Calculations on In4PdSb (C2/m) with DFT (PBEsol) (remark: without LO-TO splitting) yield a highest phonon wavenumber at q = 0 (without LO–TO splitting) of 173 cm⁻¹. With DFT (PBEsol), we obtain for AgLaYZn (P4mm) (remark: without LO-TO splitting) a highest phonon wavenumber at q = 0 (without LO–TO splitting) of 139 cm⁻¹. Calculations on CoPdNi4 (Cmmm) (+1.5% biaxial strain in the (001) plane) with DFT (PBEsol) (remark: without LO-TO splitting) yield a highest phonon wavenumber at q = 0 (without LO–TO splitting) of 274 cm⁻¹. Calculations on F6HgRbSc (P312) (under uniaxial strain of -2.4% in the [11-20] direction) with DFT (PBEsol) (remark: without LO-TO splitting) yield a highest phonon wavenumber at q = 0 (without LO–TO splitting) of 471 cm⁻¹. With DFT (PBEsol), we obtain for Ag2S2Sr (I4/mmm) (remark: without LO-TO splitting) a highest phonon wavenumber at q = 0 (without LO–TO splitting) of 271 cm⁻¹. Calculations on Ca4ClIN2 (P-6m2) (under uniaxial strain of -3% in the [11-20] direction, other dimensions fixed) with PET-OMat-S (machine-learned potential) (remark: without LO-TO splitting) yield a highest phonon wavenumber at q = 0 (without LO–TO splitting) of 491 cm⁻¹. With PET-OMat-S (machine-learned potential), we obtain for Ru3NiSi2 (P-4m2) (remark: without LO-TO splitting) a highest phonon wavenumber at q = 0 (without LO–TO splitting) of 407 cm⁻¹. Calculations on Bi3O4Se2Y (Amm2) ((001)-plane biaxial strain: -0.5%) with DFT (PBEsol) (remark: without LO-TO splitting) yield a highest phonon wavenumber at q = 0 (without LO–TO splitting) of 525 cm⁻¹. Calculations on pyrite-type RuS2 (Pa-3) (9 GPa) with DFT (PBEsol) (remark: without LO-TO splitting) yield a highest phonon wavenumber at q = 0 (without LO–TO splitting) of 465 cm⁻¹. Calculations on H2Na2SSe (Pm) with r2SCAN meta-GGA (remark: without LO-TO splitting) yield a highest phonon wavenumber at q = 0 (without LO–TO splitting) of 2631 cm⁻¹. With HSE06 hybrid DFT, we obtain for Ni2Ti (Fd-3m) (under uniaxial strain of -0.8% in the [001] direction) (remark: without LO-TO splitting) a highest phonon wavenumber at q = 0 (without LO–TO splitting) of 420 cm⁻¹. Calculations on CdHgZn2S4 (Cm) with SevenNet-0 (machine-learned potential) (remark: without LO-TO splitting) yield a highest phonon wavenumber at q = 0 (without LO–TO splitting) of 284 cm⁻¹. Calculations on N2ScTi2 (Immm) with MACE-MPA-0 (machine-learned potential) (remark: without LO-TO splitting) yield a highest phonon wavenumber at q = 0 (without LO–TO splitting) of 473 cm⁻¹. Calculations on In7Sb2 (P-31m) with HSE06 hybrid DFT (remark: without LO-TO splitting) yield a highest phonon wavenumber at q = 0 (without LO–TO splitting) of 97 cm⁻¹. With SevenNet-l3i5 (machine-learned potential), we obtain for Al4Rh (R-3m) (remark: without LO-TO splitting) a highest phonon wavenumber at q = 0 (without LO–TO splitting) of 330 cm⁻¹. With MACE-MPA-0 (machine-learned potential), we obtain for YNb2Al4 (I4/mmm) (remark: without LO-TO splitting) a highest phonon wavenumber at q = 0 (without LO–TO splitting) of 304 cm⁻¹. With HSE06 hybrid DFT, we obtain for CGe4Sn (I-4m2) (1 GPa) (remark: without LO-TO splitting) a highest phonon wavenumber at q = 0 (without LO–TO splitting) of 522 cm⁻¹. Calculations on CO (Pnma) with HSE06+D3 (remark: without LO-TO splitting) yield a highest phonon wavenumber at q = 0 (without LO–TO splitting) of 2235 cm⁻¹. Measurements on CO (P213) find a highest zone-centre phonon of 2139 cm⁻¹ (Raman scattering). Calculations on rhombohedral As2Te3 (under uniaxial strain of -4.5% in the [0001] direction, other dimensions fixed) with DFT-LDA (remark: without LO-TO splitting) yield a highest phonon wavenumber at q = 0 (without LO–TO splitting) of 196 cm⁻¹. As measured, unstrained As2Te3 (R-3m) has a highest zone-centre phonon of 198.3 cm⁻¹ (powder, 295 K, Raman scattering). With HSE06 hybrid DFT, we obtain for O2SbSc6Ta (Fm-3m) (cell parameters taken from Sc6TaNbO2) (remark: without LO-TO splitting) a highest phonon wavenumber at q = 0 (without LO–TO splitting) of 416 cm⁻¹. Calculations on KSeO2H (P21/m) with HSE06 hybrid DFT (remark: without LO-TO splitting) yield a highest phonon wavenumber at q = 0 (without LO–TO splitting) of 2045 cm⁻¹. With HSE06 hybrid DFT, we obtain for BaS3 (Aea2) (remark: without LO-TO splitting) a highest phonon wavenumber at q = 0 (without LO–TO splitting) of 506 cm⁻¹. Calculations on Al2Se3 (Cc) with r2SCAN meta-GGA (remark: without LO-TO splitting) yield a highest phonon wavenumber at q = 0 (without LO–TO splitting) of 425 cm⁻¹. With DFT-LDA, we obtain for PbPdTi (F-43m) (remark: without LO-TO splitting) a highest phonon wavenumber at q = 0 (without LO–TO splitting) of 211 cm⁻¹.